Computed values

We ran PET-OMat-S (machine-learned potential) on cubic Co<sub>2</sub>MgS<sub>4</sub> (space group Fd-3m, no. 227) and found that its volume is 17 Å³ per atom. When hexagonal MoSeTe (space group P6<sub>3</sub>mc, no. 186) is calculated with PET-OMat-S+D3(BJ) (machine-learned potential), the volume is 22 Å³ per atom. When 3C-CSi is calculated with optB88-vdW, the volume is 11 Å³ per atom. As measured, CSi (F-43m) has a volume of 10.35 Å³/atom (diffraction). When Lu3Pt3InSn2 (space group Amm2) is calculated with PBE, the volume is 21 Å³ per atom.